Calculated properties

## La3Mg7Sn4 in C2/m
r2SCAN results
net spin moment: 0.0 μ_B/atom

## kagome-staircase Ni3V2O8
r2SCAN+U results
frequency of the lowest Γ-point optical mode: 125 1/cm

## Zr3Rh3Ga in Cmcm
r2SCAN results
formation energy per atom: -0.8 eV atom⁻¹

## TlTmTe2 in R-3m
r2SCAN results
highest principal lattice thermal conductivity (LTC) at 300 K from an r2SCAN phonon BTE calculation: 1.05 W/m-K

## InAlN2 in Pna21
G0W0 with spin-orbit coupling results
calculated energy band gap: 3.1 eV
experiment: Al0.5In0.5N (alloy, wurtzite, P63mc): optical gap = 2.56 eV (film, sputtered on sapphire, degenerate n-type 10^20-10^21 cm-3, Burstein-Moss shifted)

## ordered Mg0.125Zn0.875O in P3m1
r2SCAN+rVV10 results
remark: without LO-TO splitting
ω_max(Γ): 563 1/cm

## ilmenite-type ZnTiO3 in R-3, temperature: 300
HSE06 results
lattice thermal conductivity (LTC) along the highest-LTC direction, HSE06-BTE, 300 K: 5.94 W/m-K
HSE06-BTE average κ_lat at 300 K with no isotope scattering: 5.59 W/m-K
four-phonon scattering fraction for heat-carrying phonons at 300 K (BTE, HSE06): 14.4 %
MFP below which phonons contribute 50% of κ_lat at 300 K (HSE06, BTE): 28.3 nm
a-axis lattice thermal conductivity at 300 K (BTE, HSE06): 5.94 W/m-K
HSE06 phonon thermal conductivity in the b direction at 300 K from Boltzmann transport theory: 5.94 W/m-K

## Nb4GaB in P4/mcc
r2SCAN results
net spin moment: 0.0 μ_B/atom

## KBa2Nb3O9 in P-3m1
anisotropic Eliashberg theory in r2SCAN results
superconducting transition temperature from anisotropic Eliashberg theory in r2SCAN, including any correction for spin-orbit coupling: 0.0 K

## Sc3MgAg4 in I4/mmm, no spin
r2SCAN results
density: 6.30 g cm⁻³
cohesive energy (E_coh): 3.41 eV atom⁻¹
electronic density of states at the Fermi level N(E_F): 0.687 per eV per atom

## GaSb2Te in P4/mmm
r2SCAN+rVV10 results
net spin moment: 0.0 μ_B/atom

## WC-type MoN in P-6m2
r2SCAN results
K_0: 371 GPa
experiment: MoN (P63mc): bulk modulus = 345 GPa (powder, synchrotron X-ray diffraction in a diamond anvil cell)

## In4Bi3As in P-43m
r2SCAN+rVV10 results
density: 6.85 g cm⁻³
signed distance to the hull of all other phases (positive above): 30 meV/atom
cohesive energy (E_coh): 2.75 eV atom⁻¹
electronic density of states at the Fermi level N(E_F): 0.02 per eV per atom

## Ti4MoTe4 in I4/m, (110) surface plane
PBEsol results
work function: 3.6 eV

## PbZrO3 in R-3, (0001) surface plane
r2SCAN+rVV10 results
ionization potential: 4.9 eV

## Zr2GeAs3 in P-4m2
isotropic Eliashberg theory in r2SCAN results
T_c (iso. Eliashberg, r2SCAN): 1.1 K